Calculated properties

PBEsol gives InAlO3 in P6_3/mmc (-1% biaxial strain in the (0001) plane) a lattice constant a of 3.222 angstrom, a c-axis lattice parameter of 12.00 angstrom, a theoretical density of 5.843 g cm⁻³, a mean nearest-neighbor separation of 1.934 angstrom, a shortest O–neighbor distance in the first coordination shell of 1.860 angstrom and a longest center-to-vertex distance in the O coordination polyhedron of 1.892 angstrom.
PBEsol gives NbP in I4_1md a lattice constant a of 3.319 angstrom, a c-axis lattice parameter of 11.29 angstrom, a theoretical density of 6.617 g cm⁻³ and a mean nearest-neighbor separation of 2.518 angstrom. Experiment gives it a = 3.325, c = 11.38 Å (NbP type, room-temperature phase) and a density of 6.504 g/cm³ (X-ray).
r²SCAN predicts that Hf3Si3N8 in C2 (at 10 GPa) has a lattice constant a of 9.088 angstrom, a unit-cell parameter b of 7.251 angstrom, a c-axis lattice parameter of 6.513 angstrom, a theoretical density of 7.861 g cm⁻³, a mean nearest-neighbor separation of 1.778 angstrom and a shortest N–neighbor distance in the first coordination shell of 1.684 angstrom.
PBEsol predicts that ordered Ta0.5Nb0.5Co2 in P-6m2 (+2.4% biaxial strain in the (0001) plane) has a lattice constant a of 4.821 angstrom, a c-axis lattice parameter of 7.504 angstrom, a theoretical density of 11.21 g cm⁻³, a mean nearest-neighbor separation of 2.471 angstrom, a longest center-to-vertex distance in the Ta coordination polyhedron of 2.936 angstrom and a strain along the (0001) plane normal of -1.741 %.
PBE gives In3Ag5O4 in C2/m (at 2 GPa) a lattice constant a of 11.47 angstrom, a unit-cell parameter b of 7.644 angstrom, a c-axis lattice parameter of 6.226 angstrom, a theoretical density of 6.714 g cm⁻³, a mean nearest-neighbor separation of 2.123 angstrom and a shortest In–neighbor distance in the first coordination shell of 2.218 angstrom.
PBEsol gives CsInCl4 in P4_2/nmc (at 8 GPa) a lattice constant a of 6.523 angstrom, a c-axis lattice parameter of 7.601 angstrom, a theoretical density of 3.999 g cm⁻³, a mean nearest-neighbor separation of 2.444 angstrom, a shortest In–neighbor distance in the first coordination shell of 2.308 angstrom and a longest center-to-vertex distance in the In coordination polyhedron of 2.308 angstrom.
PBEsol predicts that ordered Na0.5Li0.5S in P3m1 (+1.5% biaxial strain in the (0001) plane) has a lattice constant a of 4.284 angstrom, a c-axis lattice parameter of 9.791 angstrom, a theoretical density of 2.007 g cm⁻³, a mean nearest-neighbor separation of 2.457 angstrom, a shortest Na–neighbor distance in the first coordination shell of 2.700 angstrom and a longest center-to-vertex distance in the Na coordination polyhedron of 2.885 angstrom.
PBEsol predicts that GaAlNP in P3m1 has a lattice constant a of 3.500 angstrom, a c-axis lattice parameter of 5.817 angstrom, a theoretical density of 3.812 g cm⁻³, a mean nearest-neighbor separation of 2.035 angstrom, a shortest Ga–neighbor distance in the first coordination shell of 2.099 angstrom and a longest center-to-vertex distance in the Ga coordination polyhedron of 2.337 angstrom.
PBEsol predicts that BaPbTi2O6 in Amm2 (at 6 GPa) has a lattice constant a of 7.799 angstrom, a unit-cell parameter b of 5.551 angstrom, a c-axis lattice parameter of 5.571 angstrom, a theoretical density of 7.383 g cm⁻³, a mean nearest-neighbor separation of 2.044 angstrom and a shortest Pb–neighbor distance in the first coordination shell of 2.529 angstrom.
r²SCAN gives Cd3SSe2 in Cm a lattice constant a of 22.26 angstrom, a unit-cell parameter b of 4.283 angstrom, a c-axis lattice parameter of 6.982 angstrom, a theoretical density of 5.262 g cm⁻³, a mean nearest-neighbor separation of 2.594 angstrom and a cell angle beta (conventional cell) of 90.02 °.
PBEsol predicts that HfTiC in R3m (+1.5% biaxial strain in the (10-10) plane) has a lattice constant a of 3.164 angstrom, a c-axis lattice parameter of 15.12 angstrom, a theoretical density of 8.955 g cm⁻³, a mean nearest-neighbor separation of 2.153 angstrom, a shortest C–neighbor distance in the first coordination shell of 2.103 angstrom and a longest center-to-vertex distance in the C coordination polyhedron of 2.273 angstrom.
PBE predicts that Cu6GaBi in P-6m2 (-0.5% biaxial strain in the (0001) plane) has a lattice constant a of 5.646 angstrom, a c-axis lattice parameter of 4.230 angstrom, a theoretical density of 9.386 g cm⁻³, a mean nearest-neighbor separation of 2.598 angstrom, a shortest Bi–neighbor distance in the first coordination shell of 2.792 angstrom and a longest center-to-vertex distance in the Bi coordination polyhedron of 2.823 angstrom.
PBE gives Na5CoSO2 in P4/mmm (-0.5% biaxial strain in the (001) plane) a lattice constant a of 4.606 angstrom, a c-axis lattice parameter of 8.047 angstrom, a theoretical density of 2.314 g cm⁻³, a mean nearest-neighbor separation of 2.206 angstrom, a shortest Na–neighbor distance in the first coordination shell of 2.274 angstrom and a longest center-to-vertex distance in the Na coordination polyhedron of 2.318 angstrom. As measured, unstrained Na5CoSO2 (P4/mmm) has a = 4.598, c = 8.056 Å (diffraction).
PBE predicts that a sheet of TiSnS4 has a lattice constant a of 3.550 angstrom, a unit-cell parameter b of 6.301 angstrom, a mean nearest-neighbor separation of 2.485 angstrom and a geometric thickness (center to center of the outermost atoms) of 2.904 angstrom.
PBE gives Cu2NiO4 in Imma (-1% biaxial strain in the (001) plane) a lattice constant a of 5.604 angstrom, a unit-cell parameter b of 5.668 angstrom, a c-axis lattice parameter of 8.910 angstrom, a theoretical density of 5.862 g cm⁻³, a mean nearest-neighbor separation of 1.925 angstrom and a shortest O–neighbor distance in the first coordination shell of 1.910 angstrom.
PBE predicts that YInN2 in P4/mmm (at 3 GPa) has a lattice constant a of 3.391 angstrom, a c-axis lattice parameter of 4.795 angstrom, a theoretical density of 6.979 g cm⁻³, a mean nearest-neighbor separation of 2.398 angstrom and a mean Y-site bond distance (CN = 6) of 2.398 angstrom.
PBE gives Tl2CuInCl6 in P-3m1 a lattice constant a of 7.225 angstrom, a c-axis lattice parameter of 6.267 angstrom, a theoretical density of 4.688 g cm⁻³ and a mean nearest-neighbor separation of 2.700 angstrom.
r²SCAN predicts that In3Te2S in P-3m1 has a lattice constant a of 4.273 angstrom, a c-axis lattice parameter of 10.50 angstrom, a theoretical density of 6.317 g cm⁻³ and a mean nearest-neighbor separation of 2.961 angstrom.
PBE predicts that SiO2 in P6_422 (-1.2% uniaxial strain along [1-100]) has a lattice constant a of 5.063 angstrom, a c-axis lattice parameter of 5.623 angstrom, a theoretical density of 2.382 g cm⁻³, a mean nearest-neighbor separation of 1.621 angstrom, a shortest O–neighbor distance in the first coordination shell of 1.621 angstrom and a longest center-to-vertex distance in the O coordination polyhedron of 1.623 angstrom. Experiment gives unstrained SiO2 (β-quartz, P6222) a = 4.999, c = 5.459 Å and a density of 2.53 g/cm³ (high-temperature phase).
PBE gives Ga3AlP2As2 in Pmm2 (+2% uniaxial strain along [001]) a lattice constant a of 3.955 angstrom, a unit-cell parameter b of 3.956 angstrom, a c-axis lattice parameter of 11.45 angstrom, a theoretical density of 4.151 g cm⁻³, a mean nearest-neighbor separation of 2.426 angstrom and a shortest Al–neighbor distance in the first coordination shell of 2.406 angstrom.
PBE predicts that Ni3Sn2Sb2 in C2/m has a lattice constant a of 12.34 angstrom, a unit-cell parameter b of 4.095 angstrom, a c-axis lattice parameter of 5.305 angstrom, a theoretical density of 8.340 g cm⁻³, a mean nearest-neighbor separation of 2.596 angstrom and a cell angle beta (conventional cell) of 102.5 °.
PBE gives ordered Zr0.5Ti0.5N in R-3m a lattice constant a of 3.140 angstrom, a c-axis lattice parameter of 15.30 angstrom, a theoretical density of 6.372 g cm⁻³, a mean nearest-neighbor separation of 2.194 angstrom, a shortest Zr–neighbor distance in the first coordination shell of 2.264 angstrom and a longest center-to-vertex distance in the Zr coordination polyhedron of 2.264 angstrom.
PBE predicts that Nb2AsP in Pc (-0.75% biaxial strain in the (001) plane) has a lattice constant a of 4.787 angstrom, a unit-cell parameter b of 4.787 angstrom, a c-axis lattice parameter of 6.303 angstrom, a theoretical density of 7.250 g cm⁻³, a mean nearest-neighbor separation of 2.562 angstrom and a shortest As–neighbor distance in the first coordination shell of 2.574 angstrom.
rev-vdW-DF2 predicts that Sn6SSe5 in Amm2 (-3% biaxial strain in the (001) plane) has a lattice constant a of 12.37 angstrom, a unit-cell parameter b of 4.104 angstrom, a c-axis lattice parameter of 11.88 angstrom, a theoretical density of 6.271 g cm⁻³, a mean nearest-neighbor separation of 2.749 angstrom and a shortest Sn–neighbor distance in the first coordination shell of 2.638 angstrom.
r²SCAN gives ordered Si0.5Sn0.5 in F-43m a lattice constant a of 6.014 angstrom, a theoretical density of 4.482 g cm⁻³ and a mean nearest-neighbor separation of 2.604 angstrom.
r²SCAN+D3(BJ) gives Zr2Se3Te in Cm (-0.5% biaxial strain in the (100) plane) a lattice constant a of 14.39 angstrom, a unit-cell parameter b of 3.814 angstrom, a c-axis lattice parameter of 6.609 angstrom, a theoretical density of 5.633 g cm⁻³, a mean nearest-neighbor separation of 2.715 angstrom and a shortest Zr–neighbor distance in the first coordination shell of 2.667 angstrom.
PBEsol gives Ba2ZrTiO6 in P4/mmm (started as P4/mmm) a lattice constant a of 4.106 angstrom, a c-axis lattice parameter of 8.141 angstrom, a theoretical density of 6.169 g cm⁻³, a mean nearest-neighbor separation of 2.175 angstrom and a smallest separation between any titanium atom and another atom of 1.940 angstrom.
PBE predicts that Li2TaPO6 in P4/m (at 4 GPa) has a lattice constant a of 4.987 angstrom, a c-axis lattice parameter of 3.823 angstrom, a theoretical density of 5.620 g cm⁻³, a mean nearest-neighbor separation of 1.874 angstrom, a shortest Li–neighbor distance in the first coordination shell of 2.333 angstrom and a longest center-to-vertex distance in the Li coordination polyhedron of 2.493 angstrom.
PBEsol gives ZrNbCrN3 in Imm2 (-2.25% biaxial strain in the (001) plane) a lattice constant a of 3.005 angstrom, a unit-cell parameter b of 4.298 angstrom, a c-axis lattice parameter of 9.367 angstrom, a theoretical density of 7.636 g cm⁻³, a mean nearest-neighbor separation of 2.104 angstrom and a shortest Nb–neighbor distance in the first coordination shell of 2.121 angstrom.
r²SCAN gives MgCd2Zn3O6 in Cm (+2.4% biaxial strain in the (100) plane) a lattice constant a of 12.06 angstrom, a unit-cell parameter b of 3.422 angstrom, a c-axis lattice parameter of 8.123 angstrom, a theoretical density of 5.556 g cm⁻³, a mean nearest-neighbor separation of 2.020 angstrom and a shortest Cd–neighbor distance in the first coordination shell of 2.184 angstrom.
PBEsol gives ZrTaC2 in P4/mmm a lattice constant a of 3.221 angstrom, a c-axis lattice parameter of 4.529 angstrom, a theoretical density of 10.47 g cm⁻³, a mean nearest-neighbor separation of 2.265 angstrom, a shortest C–neighbor distance in the first coordination shell of 2.265 angstrom and a longest center-to-vertex distance in the C coordination polyhedron of 2.277 angstrom.
PBEsol gives wolframite-type ScTaO4 (-1.5% biaxial strain in the (001) plane) a lattice constant a of 4.725 angstrom, a unit-cell parameter b of 5.585 angstrom, a c-axis lattice parameter of 5.159 angstrom, a theoretical density of 7.074 g cm⁻³, a mean nearest-neighbor separation of 1.946 angstrom and a shortest Sc–neighbor distance in the first coordination shell of 2.058 angstrom.